Computed values

Task: estimate the PBE result for B20 NiSi (space group P213) (+3% uniaxial strain along [110]).
Answer: density 6.215 g/cm³, mean distance to the nearest neighbour 2.361 Å, shortest distance from Si to its first shell of neighbours 2.353 Å and mean transverse strain -1.234 %
When unstrained NiSi (B31 (MnP type), Pnma) is measured, the density is 5.86 g/cm³.

Task: estimate the PBEsol result for Sc2GaAlO6 (space group R3).
Answer: density 4.531 g/cm³, mean distance to the nearest neighbour 1.957 Å, lattice constant a 5.109 Å, lattice constant c 13.75 Å and mean distance from the Sc site to its 6 nearest neighbours 2.109 Å

Q: What does PBEsol give for FePt<sub>2</sub>Co (space group P4/mmm)?
A: The density is 15.92 g/cm³, the mean distance to the nearest neighbour is 2.642 Å, the lattice constant a is 3.774 Å, the lattice constant c is 3.699 Å and the mean distance from the Co site to its 12 nearest neighbours is 2.651 Å.

Q: What does PBEsol give for InLi<sub>3</sub>Se<sub>2</sub> (space group Cmme) (at 1 GPa)?
A: The density is 3.442 g/cm³, the mean distance to the nearest neighbour is 2.561 Å, the shortest distance from Li to its first shell of neighbours is 2.555 Å, the longest distance from Li to its first shell of neighbours is 2.698 Å and the change in volume is -19.72 %.

Task: estimate the PBEsol result for AlGa2N3 (space group I-4m2).
Answer: density 5.215 g/cm³, mean distance to the nearest neighbour 1.921 Å, lattice constant a 3.155 Å, lattice constant c 13.34 Å and mean distance from the N site to its 4 nearest neighbours 1.930 Å

Q: What does r2SCAN give for GaInBN<sub>3</sub> (space group P3m1)?
A: The density is 6.023 g/cm³, the mean distance to the nearest neighbour is 1.786 Å, the lattice constant a is 3.123 Å, the lattice constant c is 7.747 Å and the mean distance from the In site to its 4 nearest neighbours is 2.075 Å.

Task: estimate the PBEsol result for rock-salt YN (space group Fm-3m).
Answer: density 5.998 g/cm³, mean distance to the nearest neighbour 2.424 Å, lattice constant a 4.848 Å and mean distance from the Y site to its 6 nearest neighbours 2.424 Å
In the lab, it shows a density of 5.89 g/cm³ (X-ray density) and a = 4.894 Å (powder).

Q: What does PBEsol give for ZnSc<sub>2</sub>O<sub>4</sub> (space group Fd-3m)?
A: The density is 4.407 g/cm³, the mean distance to the nearest neighbour is 2.043 Å, the lattice constant a is 8.711 Å and the mean distance from the Sc site to its 6 nearest neighbours is 2.104 Å.